Computed values

| Formula | Space group | System | Functional | Remark | Result | experiment |
|---|---|---|---|---|---|---|
| 1T-PtSe2 | P-3m1 | - | r2SCAN+D3(BJ)-ATM | doubtful: it relaxed to a cell whose proportions differ from the given one's by over 8% | density of states within about 0.2 eV of the Fermi level 0.071 states/eV per atom | - |
| Ba2YInTe5 | Cmc2_1 | - | HSE06@PBE | - | calculated band gap 1.35 eV | band gap = 1.36 eV (powder, diffuse reflectance) |
| Ta2CuAl | Pmmm | - | r2SCAN | - | density of states within about 0.2 eV of the Fermi level 0.469 states/eV per atom | - |
| B2NP | P3m1 | - | PBE | - | formation energy -0.25 eV per atom | - |
| wurtzite MgO | P6_3mc | +3% biaxial (11-20) strain at constant perpendicular cell length | PBE | - | calculated smallest direct gap 3.246 eV | unstrained MgO (NaCl type, Fm-3m): band gap = 8.0 eV |
| Sb2SSeI2 | Pmn2_1 | -2% equibiaxial strain in (001) | PBE+D3(BJ) | - | volume 29.2 Å³ per atom | - |
| Ag6AlBi | Pmm2 | +0.75% [010] uniaxial strain | PBE | - | calculated band gap 0.00 eV | - |
| MgZnV2F10 | C2 | - | r2SCAN | - | volume 12.3 Å³ per atom | - |
| CoRuAl2 | P4/mmm | -1.5% [001] uniaxial strain | MACE-MPA-0 (machine-learned potential) | without LO-TO splitting | highest zone-center phonon frequency 373 cm⁻¹ | - |
| Nb2Cu | P4/mmm | - | r2SCAN | - | calculated band gap 0.00 eV | - |
| diamond cubic Si | - | - | LDA | - | volume 19.7 Å³ per atom | volume = 20.02 Å³/atom (diffraction) |
| tetragonal WSi2 | I4/mmm | - | r2SCAN | - | density 9.892 g/cm³; mean distance to the nearest neighbour 2.591 Å; lattice constant a 3.213 Å; lattice constant c 7.805 Å; shortest distance from W to another atom 2.613 Å | density = 9.8 g/cm³, a = 3.211 Å |
| Ge3Si3N8 | R-3m | +2.4% uniaxial strain along [1-100] | PBEsol | - | calculated smallest direct gap 1.489 eV | - |
| Mg5Cd2O7 | I4/mmm | - | SevenNet-0 (machine-learned potential) | without LO-TO splitting | highest zone-center phonon frequency 574 cm⁻¹ | - |
| antifluorite Na2O | - | +2.4% [111] uniaxial strain | LDA | without LO-TO splitting | highest zone-center phonon frequency 312 cm⁻¹ | - |
| SnCuPF | P4/mmm | - | WC | - | bulk modulus 79 GPa | - |
| Y2HfTiO7 | Cm | - | MACE-MPA-0 (machine-learned potential) | - | formation energy -3.51 eV per atom | - |
| Hf4S7Se | R3m | - | PBEsol | doubtful | hole mass (harmonic mean over directions) 0.346 m_e | - |
| HfTaC2 | P4/mmm | - | SevenNet-l3i5 (machine-learned potential) | without LO-TO splitting | highest zone-center phonon frequency 553 cm⁻¹ | - |
| Rb6GaAlO6 | Cm | - | mBJ | - | calculated smallest direct gap 4.785 eV | - |
| LiZr2NiIn | Cmmm | +0.5% equibiaxial strain in (001) | MACE-MPA-0 (machine-learned potential) | - | volume 18.7 Å³ per atom | - |
| cubic ZnS | - | +0.75% [111] uniaxial strain | MS2 | - | calculated band gap 2.46 eV | unstrained ZnS (β, F-43m): band gap = 3.6 eV (0 K) |
| HfTiS2Se2 | - | ultrathin sheet, isotropic in-plane strain of +0.5% | PET-OMat-S (machine-learned potential) | - | energy relative to the unstrained cell 0.482 meV/atom; mean in-plane stress, positive in tension 0.411 N/m | - |
| Y3ScO6 | R3 | - | PBE | - | calculated smallest direct gap 4.643 eV | - |
| B2 PtMn | Pm-3m | - | r2SCAN | not the ground state | volume 15.1 Å³ per atom | PtMn (P4/mmm): volume = 13.79 Å³/atom (diffraction) |
| Ge5SSeTe3 | I4mm | - | PBE | - | mean electron effective mass 0.45 electron masses | - |
| Mn2Fe5PtB4 | Pm | - | LDA | - | density 9.893 g/cm³; mean distance to the nearest neighbour 2.056 Å; lattice constant a 5.059 Å; lattice constant b 4.112 Å; lattice constant c 5.064 Å; β of the conventional cell 91.34 ° | - |
| PbZrO2Se | P4/mmm | at 7.5 GPa | PBE | without LO-TO splitting | highest zone-center phonon frequency 448 cm⁻¹ | - |
| AgPb4O4Cl | P4/n | -1.5% equibiaxial strain in (001) | rev-vdW-DF2 | - | calculated band gap 2.18 eV | - |
| TaWN2 | P-6 | - | PBEsol | - | density 14.85 g/cm³; mean distance to the nearest neighbour 2.049 Å; lattice constant a 5.128 Å; lattice constant c 5.786 Å; mean distance from the W site to its first shell of neighbours 2.107 Å | - |
| Sc3SnGe | Pm-3m | - | PBEsol | - | formation energy -0.44 eV per atom | - |
| SrIn2Ag | P4/mmm | - | PBE+D3(BJ) | - | density of states within about 0.2 eV of the Fermi level 0.360 states/eV per atom; mean Fermi velocity 6.996 10⁵ m/s | - |